Formula; Space group; Case; Functional; Volume [Å³ per atom]; observed
Sn2Ca4S3O5; Pm; ε_biax = +1% in the (001) plane; HSE06 hybrid DFT; 18; -
CI3F3Si; C2/m; under 3 GPa; r2SCAN+D3(BJ)+SOC; 23; -
C10H16N2O3S4; C2/c; -; SCAN+rVV10; 10; volume = 11.05 Å³/atom (300 K, diffraction)
TcF6; R-3; -; DFT-LDA; 12; -
skippenite (Bi2Se2Te); R-3m; +3.6% uniaxial strain along [0001]; HSE06+D3; 32; unstrained Bi2Se2Te (R-3m): volume = 29.43 Å³/atom (diffraction)
InIrSr2O6; C2/m; ε_biax = +0.75% in the (001) plane; MACE-MPA-0 (machine-learned potential); 14; -
LuNi6Se8; Fm-3m; -; DFT (PBEsol); 23; -
Zn2CaRb2S4; C2/m; -; DFT (PBEsol); 24; -
AsGaO2S; P4mm; -; DFT (PBEsol); 14; -
delafossite YCuO2; R-3m; +1.2% biaxial strain in the (10-10) plane; DFT (PBEsol); 15; -
Cd2Hg2S3Te; Pmmm; -; r2SCAN meta-GGA; 23; -
Al4GaNP4; Imm2; -; r2SCAN meta-GGA; 18; -
SnAgRhTi; F-43m; -; MS1; 17; -
ordered Cs0.5K1.5S; Fmmm; -; DFT (PBEsol); 35; -
ZnLiCl3; Cmc21; -; rev-vdW-DF2; 22; -
Ga2Cd3Sr; P6/mmm; -; r2SCAN meta-GGA; 24; -